Calculated properties

crystal; symmetry; case; functional; remark; result; experimental value
tin silicide SnSi3; No. 8; -; PET-OMat-S (machine-learned potential); -; bulk modulus 67 GPa; -
gallium aluminum oxide Ga3AlO6; No. 8; neutral oxygen monovacancy (V_O) (site 6 of 6), supercell size: 30 atoms; PBE+D3; -; "computed widest gap near the Fermi level 2.596 eV; computed gap between filled and empty levels 2.596 eV"; Al0.5Ga1.5O3 (alloy, monoclinic beta, C2/m): band gap 5.15 eV (film, XPS energy loss onset)
indium gallium aluminum sulfide InGa2AlS6; No. 146; -; PET-OMat-S+D3(BJ) (machine-learned potential); -; elastic Debye temperature 335.3 K; -
ferrite (iron); -; -; LDA (VWN); -; magnetic moment 2.14 μB/atom; saturation moment per atom 2.22 μB (magnetization)
NiAsSe; No. 198; substitutional silicon on the arsenic site (Si_As), site fraction 1/8; r2SCAN; -; density of states within about 0.4 eV of the Fermi level 0.459 states/eV per atom; -
lutetium aluminum gallium boride Lu2AlGaB8; No. 38; neutral antisite gallium on the lutetium sublattice (Ga_Lu), 24-atom cell, μi = μi(pure element); r2SCAN; -; formation energy 5.22 eV; -
Ga2AsSb; No. 156; neutral arsenic monovacancy (V_As), 36-atom cell, μi = μi(pure element); PET-MAD-S 1.6 (machine-learned potential); -; formation energy 2.94 eV; -
cadmium zinc selenide CdZnSe2; No. 160; (11-20) surface plane, 4.2 Å slab; PBE; -; ionization potential 5.82 eV; -
cubic Laves phase MgZn2; -; substitutional silver on the zinc site (Ag_Zn), site fraction 1/16; PBE; doubtful; substitution energy -0.16 eV; -
lithium bismuthate; No. 148; -; PBE; -; volume 13.1 Å³/atom; -
hafnium vanadium oxide HfVO4; No. 14; -; PBEsol; -; volume 11.0 Å³/atom; -
ScInN2; Pmmn; neutral In vacancy, 32-atom cell; WC; doubtful: the moment doesn't fit the electron count, so bands are partly filled on this k-mesh; "net spin moment of the cell 1.75 μB; largest spin moment on one atom 0.149 μB"; -
jacutingaite (Pt2HgSe3); -; substitutional antimony on the mercury site (Sb_Hg), 16.7% Sb doping; PBE; -; density of states within about 0.4 eV of the Fermi level 0.208 states/eV per atom; -
AlSb; F-43m; neutral Al vacancy, 32-atom cell; r²SCAN+D4; doubtful: the moment doesn't fit the electron count, so bands are partly filled on this k-mesh; "net spin moment of the cell 0.693 μB; largest spin moment on one atom 0.025 μB"; -
D022 titanium trialuminide; -; neutral hydrogen in an interstitial position (H_i), aluminum-rich, 36 atoms/cell; PBEsol; -; formation energy 0.00 eV; -
tantalum niobium bismuth oxide TaNb2BiO10; No. 38; neutral oxygen monovacancy (V_O) (site 3 of 6), supercell size: 28 atoms; PBE; -; "mean outward shift of the defect site's first shell of neighbours 0.026 Å; largest shift of a host atom 2.602 Å"; -
zirconium tin sulfide ZrSn3S8; No. 10; -; PET-OMat-S+D3(BJ) (machine-learned potential); without LO-TO splitting; highest zone-center phonon 336 cm-1; -
Al2AsSb; No. 160; (11-20) surface plane, 4.2 Å slab; PBEsol+D3(BJ); -; ionization potential 5.43 eV; -
InGaNAs; No. 160; (11-20) surface plane, 3.7 Å slab; PBE+D3; -; ionization potential 5.10 eV; -
Ta3CN2; No. 38; -; PET-MAD-S 1.6 (machine-learned potential); -; volume 11.7 Å³/atom; -
beta-zinc pyrovanadate; No. 12; -; PET-MAD-S 1.6 (machine-learned potential); -; volume 12.1 Å³/atom; volume 12.71 Å³/atom (diffraction)
lanthanum cobalt silicide LaCoSi; -; (100) film, thickness ≈ 8 Å, indices referred to the ordered cell, Sn substituted for the outermost Si; r2SCAN; -; density of states within about 0.2 eV of the Fermi level 0.549 states/eV per atom; -
diamond cubic silicon; -; (111) surface plane, 15.7 Å slab, dangling bonds saturated with H; PW91; -; electron affinity 3.88 eV; -
ilmenite-type MgGeO3; R-3; -; PBEsol; -; computed band gap 4.21 eV; MgGeO3 (Pbca): optical gap 5.68 eV (polycrystal, 295 K, diffuse reflectance)